Calculated properties

V2MoRu [Fm-3m], external pressure of 3 GPa | SCAN | mean atomic volume 13.5 Å³ per atom
CdVO2S [P4/mmm] | LDA | DOS within ~0.2 eV of E_F 0.471 states/eV per atom | spin polarization around the Fermi energy 26.56 % | largest local magnetic moment (spin contribution) 0.429 μB
WZ InP | PW91 | isotropic shear modulus μ (Hill approximation) 30.94 GPa | VRH-averaged elastic modulus E 79.09 GPa | elastic stiffness coefficient c11 104.3 GPa | elastic stiffness coefficient c12 42.33 GPa | elastic stiffness coefficient c13 30.51 GPa; vs lab value: InP (F-43m): shear modulus = 34 GPa, Young's modulus = 89 GPa
cubic perovskite AlBiO3 [Pm-3m] | LDA | computed band-gap energy 1.61 eV
TiTaAl6 [Cmmm], under biaxial strain of -1.5% in the (001) plane | LDA | a-axis length 5.274 angstrom | b 8.361 angstrom | c lattice constant 5.378 angstrom | mass per unit volume 5.472 g/cc | average nearest-neighbor distance ⟨d_NN⟩ 2.637 angstrom | shortest Ta–X distance (X in the first shell) 2.637 angstrom
Al4Te2SeS [P3m1], under biaxial strain of -1.5% in the (0001) plane | PBE+D3(BJ) | strain energy 3.945 meV atom⁻¹ | mean biaxial stress (tension positive) -1.587 GPa
LiLaTiO4 [P4/nmm] | HSE | computed lowest direct bandgap 4.026 eV
α-NiS [P63/mmc], started as P63/mmc | r²SCAN | DOS within ~0.2 eV of E_F 0.640 states/eV per atom | mean magnitude of the group velocity on the Fermi surface 3.402 10⁵ m/s | relative energy vs. the P-3m1 polymorph 0.00 meV atom⁻¹
ZrSiO4 [Cm] | GGA-PBEsol | E_f -3.06 eV atom⁻¹; vs lab value: ZrSiO4 (phase not stated): formation enthalpy = -2033.4 kJ/mol, or -3.5125 eV/atom (298 K)
Co2WMoO8 [P2], -1.2% uniaxial strain along [100] | PBEsol+U | largest local magnetic moment (spin contribution) 2.697 μB
Au4PbGeP4 [Amm2] | GGA-PBE | E_f -0.09 eV atom⁻¹
Na2NiO2 [Immm] | GGA-PBE | mean atomic volume 12.7 Å³ per atom; vs lab value: Na2NiO2 (Cmc21): volume = 11.84 Å³/atom (diffraction)